Simulation summary

With r²SCAN+rVV10, we obtain for AsCd2I3Rb2 (space group P-4m2) a G of 9 GPa and a Young modulus of 24 GPa.

With DFT (r2SCAN), we obtain for HfN6RbSc2Ti2 (space group P-3m1) a density of 6.19 g/cm^3, an E_coh of 6.17 eV per atom and a DOS(E_F) of 0.13 per eV per atom.

Calculations on Ba2F6V (space group P21/c) with r²SCAN+U yield a formation energy per atom of -3.8 eV per atom.

With DFT (r2SCAN), we obtain for MnFeSb (space group P4/nmm) a G of 36 GPa and a Young modulus of 95 GPa.

Calculations on Ga6SeTe5 (space group P-1) with the study of doping limits (r²SCAN+rVV10, against HSE06's band edges) yield a p-type Fermi level limit above E_v of -0.59 eV.

Calculations on the (0 0 1) surface of Ge2Ir12Ta3 (space group P21/m) with DFT (r2SCAN) yield an electron work function of 4.9 eV.

Calculations on Ta3NbO4(AsO4)4 (space group P21) with DFT (r2SCAN) yield a magnetic moment of 0.0 μB per atom.

Calculations on strontium on the yttrium site in AgO2Y (space group R-3m) with the study of a defect in DD-RSH-CAM (with r²SCAN's lattice and size correction) yield a depth of the defect donor level below the conduction band edge (DD-RSH-CAM functional) of 4.34 eV, an acceptor charge transition level (CTL) of the defect above E_V in DD-RSH-CAM of 0.70 eV and a DD-RSH-CAM energy separation between the deepest defect level and the nearer of the VBM and CBM of 0.70 eV.

With DFT (r2SCAN), we obtain for CeLaO5Ti (space group P21/m) a G of 52 GPa and a Young modulus of 137 GPa.

Calculations on B14As3P11 (space group P3m1) with DFT (r2SCAN) yield a clamped-ion permittivity ε_∞ computed with the r2SCAN functional of 8.76.

Calculations on As2IrNiTb (space group P4/nmm) with DFT (r2SCAN) yield a density of 11.22 g/cm^3, a signed distance to the hull of all other phases (positive above) of 60 meV per atom and a DOS(E_F) of 0.26 per eV per atom.

Calculations on B2F8Mg (space group P-3m1) with a hybrid's calculation of manganese's light (HSE06 ΔSCF on r²SCAN+U's structure, scaled to measurement) yield a Mn²⁺ emission energy of 2.34 eV.

Calculations on CsTe4Y3 (space group R-3m) with r²SCAN+rVV10 yield a density of 5.63 g/cm^3, an E_coh of 4.58 eV per atom and a DOS(E_F) of 0.414 per eV per atom.

Calculations on Cr7O48SnSr16W8 (space group R3) with r²SCAN+U yield a magnetic moment of 0.2 μB per atom.

With DFT-PBEsol, we obtain for beta-Ta (space group P42/mnm) a calculated band gap of 0.0 eV. Measurements on Ta (Im-3m) find a band gap of 0 eV (a metal, no gap).

With r²SCAN+rVV10, we obtain for the (0 1 0) surface of PSbSnZn (space group Cc) a surface energy of 0.8 J/m^2.